Formula & Symmetry & Case & Functional & Remark & Result & expt. \\
\hline
Nb2CoIrSi2 & P-4m2 & - & RPA@r2SCAN & - & formation energy from the elements -0.60 eV atom⁻¹ & - \\
rhodochrosite (manganous carbonate) & - & uniaxial ε_[0001] = +2%, ε⊥ = 0 & DFT (LDA) & - & magnetic moment per atom 0.00 μ_B/atom & - \\
Ca3GeO5 & P-43m & (001) plane strained biaxially by -1% & DFT-PBEsol & doubtful & reciprocal of the direction-averaged inverse hole effective mass 1.922 m0 & - \\
Li7Cu & Fmmm & at the lattice parameters of Au7Cu & vdW-DF2 & - & density of electronic states g(E) within roughly 0.2 eV on either side of the Fermi level 0.465 states/eV per atom & - \\
ordered Sn0.5Ge0.5Se & Pm & uniaxially strained by +0.75% along [010] & DFT (LDA) & - & electron effective mass 0.29 m0 & - \\
TiFe2Si & Fm-3m & - & SCAN & - & calculated Eg^dir 0.983 eV & TiFe2Si (full Heusler L2_1, Fm-3m): band gap = 0.4 eV (film, 300 K, optical absorption) \\
RbKCu2C4 & P-4m2 & at 2 GPa & DFT-PBEsol & - & volume per atom 20.6 Å^3/atom & - \\
Hf4ZrSe8Te2 & P3m1 & - & rev-vdW-DF2 & - & formation energy from the elements -1.25 eV atom⁻¹ & - \\
KSrCO3F & P-6m2 & -1% biaxial strain in the (0001) plane & DFT-PBEsol & - & volume per atom 15.7 Å^3/atom & unstrained KSrCO3F (P-6m2): volume = 16.07 Å³/atom (293 K, diffraction) \\
YPd2Pb2 & I4/mmm & - & DFT-r2SCAN & - & density 9.980 g/cm3; mean NN distance 2.858 Å; a-axis length 4.671 Å; c 10.92 Å; average distance from the Pb site to its 5 nearest neighbors 2.711 Å & - \\
SbNO2F6 & Cmmm & 8 GPa & DD-r2SCANH & - & energy at which optical absorption first reaches 10 per micrometre 9.837 eV; reflectance at 589 nm 3.530 %; real part of the complex refractive index at 589 nm 1.463; k (589 nm) 0.000; real part of the complex refractive index at 193 nm 1.531; k (193 nm) 0.000 & - \\
La4Ni3PtO10 & P-1 & - & HSEsol & - & magnetic moment per atom 0.22 μ_B/atom & - \\
H-type lanthanum pyrosilicate & P-1 & uniaxially strained by -0.75% along [010] & DFT-PBEsol & - & volume per atom 12.9 Å^3/atom & unstrained La2Si2O7 (P-1): volume = 13.17 Å³/atom (diffraction) \\
vacancy-ordered double perovskite Cs2TeBr6 & Fm-3m & - & DFT-PBEsol & - & Hill shear modulus 6.47 GPa; Hill-averaged Young's modulus 16.38 GPa; elastic modulus C11 18.13 GPa; elastic modulus C12 8.37 GPa; elastic modulus C44 7.82 GPa & - \\
C20Cl14N4 & P-1 & 3 GPa & HSE06+D3 & - & a-axis length 7.526 Å; b-axis lattice constant 8.101 Å; c 10.92 Å; density 2.313 g/cm3; mean NN distance 1.481 Å; mean distance between the Cl site and its first-shell neighbors 1.681 Å & - \\
Mo3Rh2Ni & P-6m2 & - & DFT-HSE06 & doubtful: the reference from which the result counts may be unsound & formation energy from the elements 0.06 eV atom⁻¹ & - \\